First-principles data

In experiments on bulk HgTe (F-43m), the band gap is 0 eV (a semimetal, at an unstated temperature). According to HSE06, the (110) surface of HgTe (F-43m) (6.9 Å film) has a theoretical direct band gap of 1.373 eV. According to LDA, Nb2W2Mo (I4/mmm) has an enthalpy of formation of -0.1 eV atom⁻¹. At the PBEsol level, a (11-20)-oriented surface of CuPt-ordered In0.5Al0.5P (R3m) (d_slab = 6.0 Å) shows a surface energy σ of 0.9 J m-2. At the PBEsol level, the neutral point defect v_Mg in a sheet of ordered Mg0.5Cd0.5Cl2 (simulation box of 24 atoms) shows a total magnetization of the cell of 2 μ_B and a maximum local spin moment of 0.190 μ_B. According to PBEsol, the point defect Ir_Pd in Cs2PdI6 (Fm-3m) (1 out of 4) has a total magnetization of the cell of 0.996 μ_B and a maximum local spin moment of 0.186 μ_B. According to PBE, the neutral point defect v_Ga in wurtzite gallium phosphide ((0001)-oriented, in-plane biaxial strain of -1.5%, supercell size 36 atoms) has an average outward displacement of the defect's nearest neighbors of -0.184 angstrom and a largest atomic shift in the host crystal of 0.206 angstrom. According to r2SCAN+rVV10, a (10-10)-oriented surface of lonsdaleite germanium (10.4 Å thick hydrogen-passivated film) has an ionization potential (IP) of 4.5 eV. At the PBE level, a sheet of ZrMoTeO8 (P3m1) (layer number N = 1) shows a theoretical direct band gap of 3.342 eV. According to PBEsol, BaSrZrTiO6 (F-43m) (remark: doubtful) has a hole effective mass (harmonic mean over directions) of 1.189 m_e. According to rev-vdW-DF2, the neutral point defect v_Ge in GeSb2S2Te2 (R3m) (vs. pure elements, 28 atoms/cell) has a defect formation energy of 1.5 eV. According to LAK, a (110)-oriented surface of cubic boron arsenide (d_slab = 6.8 Å) has an ionization potential (IP) of 5.5 eV. According to PBEsol, CoZnO3 (R-3) has a maximum local spin moment of 0.667 μ_B. According to r²SCAN, the point defect Bi_Sn in BaSnZr2O6 (Pmm2) (1 out of 4) has a total magnetization of the cell of 1 μ_B and a maximum local spin moment of 0.170 μ_B. At the PBE+D3(BJ) level, a neutral Te-on-Se antisite (site 5 of 5) in Ga6TeSe5 (Cm) (36-atom cell) shows an average outward displacement of the defect's nearest neighbors of 0.068 angstrom and a largest atomic shift in the host crystal of 0.081 angstrom. According to LDA, Ga3BAs4 (P-43m) has a hole effective mass (harmonic mean over directions) of 0.163 m_e and an energy of mixing ΔE_mix (reference states: BAs and GaAs, both in space group F-43m) of 112.9 meV per atom. At the PBE+D3(BJ) level, a sheet of NbW2S5Se (Cm) (2 ML) shows a cleaving energy of 0.6 J m-2.